First-principles data

HgZnS₂ (space group Pmc2₁, orthorhombic)
functional: r2SCAN+D3(BJ)-ATM
me*: 0.12 m_e

α-Sr2VO4 (space group I4/mmm)
functional: GGA-PBEsol
electronic DOS in a window of about ±0.2 eV centered on the Fermi energy: 0.324 states/eV per atom
DOS spin polarization near EF: 82.46 %
maximum spin magnetic moment on a single atom: 0.632 μB

Hf2TaNbGe2 (space group Immm), Ti substituting for Hf, 1 in 10
functional: HSE03
electronic DOS in a window of about ±0.4 eV centered on the Fermi energy: 0.393 states/eV per atom

Sc₂Pd₂Ge₃ (110) surface (space group Cmcm, orthorhombic), 7.8 Å thick film
functional: MVS
calculated VBM–CBM gap: 0.0 eV

YPt₄Ga₂Al (space group R3̄m, rhombohedral), indium on the aluminum site, site fraction 1/4
functional: rMS-RPBEl
remark: doubtful: it includes the strain energy of another functional's geometry
substitution energy E_sub: 2.2 eV

K₂HgSnSe₄ (space group I4̄2m, tetragonal)
functional: HSE06 hybrid DFT
E_form: -0.8 eV/atom

NaMg₂AlS₄ (space group I4̄2m, tetragonal)
functional: WC
mean atomic volume: 23 Å³ per atom

Ca₈As₅P (space group I4̄, tetragonal), silicon on the arsenic site (site 1 of 2), site fraction 1/10
functional: TM
electronic DOS in a window of about ±0.4 eV centered on the Fermi energy: 0.509 states/eV per atom

Li₁₂As₂BiP (space group Imm2, orthorhombic)
functional: r2SCAN meta-GGA
mean atomic volume: 17 Å³ per atom

HfNi₄P₂ (001) surface (space group P4₂/mnm, tetragonal), 3.5 Å thick film
functional: PBEsol+DMFT
maximum PM-phase persistent d-shell moment: 0.131 μB
largest equal-time local magnetic moment of any d shell: 0.997 μB
quasiparticle mass enhancement: 1.500

CuIrS₂ (space group P2₁/m, monoclinic), titanium on the iridium site, site fraction 1/8
functional: r2SCAN meta-GGA
net spin magnetic moment per cell: 1 μB
maximum spin magnetic moment on a single atom: 0.796 μB

Pt₅Pd (110) surface (space group P4/mmm, tetragonal), 7.8 Å thick film
functional: r2SCAN+SOC
work function Φ: 5.5 eV

Heusler VNi₂Ga
functional: GGA-PBEsol
mean atomic volume: 12 Å³ per atom
experiment: volume 12.23 Å³/atom (diffraction)

Hf2ZrNi4Sb4 (space group I-42m), neutral Ni vacancy, 33-atom cell, from the pure elements
functional: r2SCAN+rVV10
remark: doubtful: it includes the strain energy of another functional's geometry
energy of formation: 1.4 eV

NbMo₇ (space group P4/mmm, tetragonal), tantalum on the niobium site, site fraction 1/4
functional: HSE06 hybrid DFT
electronic DOS in a window of about ±0.4 eV centered on the Fermi energy: 0.399 states/eV per atom

YNb₂Ge₂ (space group Fmmm, orthorhombic)
functional: DFT-LDA
electronic DOS in a window of about ±0.4 eV centered on the Fermi energy: 0.344 states/eV per atom

HfTi3Mo4C8 (space group P2/m), neutral Hf-on-Ti antisite (site 2 of 2), 32-atom cell
functional: HSE06 hybrid DFT
electronic DOS in a window of about ±0.4 eV centered on the Fermi energy: 0.247 states/eV per atom

Pt₅Se₈Te₂ (space group P3m1, trigonal), neutral vacant platinum site (site 1 of 5), 45-atom supercell, elemental reference states
functional: HSE06+D3(BJ)
remark: doubtful: it includes the strain energy of another functional's geometry
energy of formation: 3.9 eV

La₂CuZn₄Ga₃ (space group P4̄m2, tetragonal), neutral interstitial hydrogen atom, 30-site supercell
functional: SCAN+rVV10
electronic DOS in a window of about ±0.4 eV centered on the Fermi energy: 0.369 states/eV per atom

MgCd₃SSe₃ (010) surface (space group Cm, monoclinic), 8.5 Å thick film
functional: PET-MAD-S 1.6 (machine-learned potential)
surface energy σ: 0.4 J m⁻²

RbICl (space group P1̄, triclinic)
functional: BEEF-vdW
calculated max. energy gap near EF: 2.064 eV
calculated gap between the highest occupied and lowest unoccupied levels: 2.064 eV

Ca2AlO4 (space group I4/mmm), Cd substituting for Al, 1 in 5
functional: r2SCAN meta-GGA
electronic DOS in a window of about ±0.4 eV centered on the Fermi energy: 0.525 states/eV per atom

Ba₂CaYTe₄ (space group P2/m, monoclinic)
functional: r2SCAN meta-GGA
lattice constant a: 8.065 Å
lattice parameter b: 4.643 Å
lattice constant c: 8.230 Å

Y₂Sc₃GaN₆ (100) surface (space group C2/m, monoclinic), 13.7 Å thick film
functional: r2SCAN meta-GGA
surface energy σ: 0.9 J m⁻²

Li₂EuGeS₄ (100) surface (space group I4̄2m, tetragonal), 16.2 Å thick film
functional: HISS
electron affinity (EA): 4.1 eV

GeSi₅ (space group Pmn2₁, orthorhombic), nitrogen on the germanium site, site fraction 1/4
functional: DFT-LDA
substitution energy E_sub: 0.5 eV

NaGaCl₄ (space group P2₁2₁2₁, orthorhombic), cadmium on the sodium site, site fraction 1/4
functional: N12-SX
remark: doubtful: the run may have ended in a false, metastable or unconverged electronic or spin state
calculated max. energy gap near EF: 3.748 eV
calculated gap between the highest occupied and lowest unoccupied levels: 0.000 eV
net spin magnetic moment per cell: 0.000 μB
maximum spin magnetic moment on a single atom: 0.000 μB

TmIr₂ (space group Fd3̄m, cubic)
functional: r2SCAN meta-GGA
electronic DOS in a window of about ±0.4 eV centered on the Fermi energy: 2.001 states/eV per atom
DOS spin polarization near EF: -66.11 %
maximum spin magnetic moment on a single atom: 1.655 μB

TaCr₂S₆ (space group P3̄1m, trigonal)
functional: rev-vdW-DF2
E_form: -0.9 eV/atom

PtSe₂, 2D sheet
functional: DFT-LDA
ionization potential (IP): 6.1 eV

Ti2CrCo (space group P4/mmm)
functional: r2SCAN+rVV10
electronic DOS in a window of about ±0.4 eV centered on the Fermi energy: 0.903 states/eV per atom

Pt₅Se₆Te₄ (space group P3m1, trigonal), chlorine on the selenium site (site 4 of 6), site fraction 1/18
functional: rVV10
substitution energy E_sub: 0.0 eV